GaAlAsBi [R3m], (11-20) surface, 10.8 Å film
functional: PBE
valence band maximum below the vacuum level: 4.46 eV

Ir3Te4Se4 [P-1], neutral antisite iridium on the tellurium sublattice (Ir_Te) (site 2 of 2), 33-atom host supercell, chemical potentials taken from the elemental phases
functional: PET-OMAD-S (machine-learned potential)
formation enthalpy: 2.35 eV

GeSi2O6 [C2], neutral antisite silicon on the germanium sublattice (Si_Ge), 36-atom host supercell, chemical potentials taken from the elemental phases
functional: MACE-MPA-0 (machine-learned potential)
formation enthalpy: -3.55 eV

ordered Hf0.5Zr0.5N [P-3m1], scandium incorporated on the zirconium sublattice (Sc_Zr), substitution level 1/8
functional: LDA
DOS within ~0.4 eV of E_F: 0.250 states/eV per atom

GaB6As [C2], neutral As-on-Ga antisite (site 1 of 2), 32-atom cell
functional: r²SCAN
largest atomic shift in the host crystal: 0.516 Å

Ta2WMo2 [Fmmm], (010) surface, 4.6 Å film
functional: PBEsol
surface energy σ: 3.01 J/m^2

TiCrS2 [P-3m1], (10-10) surface, 11.7 Å film
functional: PBE
DOS within ~0.2 eV of E_F: 0.632 states/eV per atom
degree of spin polarisation around E_F: -8.93 %
largest on-site spin moment: 3.082 μB

ordered GaTe0.5Se0.5 [Cm], 2D sheet, 2 ML
functional: r2SCAN+D3(BJ)
calculated smallest valence-to-conduction band gap at the same k-point: 1.788 eV
measured: GaTe0.5Se0.5 (alloy, monoclinic, C2/m): band gap 1.8 eV (nanostructure, photoluminescence)

Ni3Al4 [C2/m]
functional: PBEsol
volume: 14.0 Å^3/atom

SiSSe [P3m1], 2D sheet, 2 ML
functional: r2SCAN+rVV10
hole effective mass (harmonic mean over directions): 0.401 m₀

Sc4YN5 [C2/m], (100) face, 14.1-Å-thick slab
functional: PBE
electron affinity χ: 3.49 eV

ordered Cd0.5Zn0.5Se [Pmc2_1], (010) face, 21.6-Å-thick slab
functional: r²SCAN
mean nearest-neighbor separation: 2.501 Å
z_max − z_min of the slab's atomic positions: 19.66 Å
minimum distance between any two atoms: 2.456 Å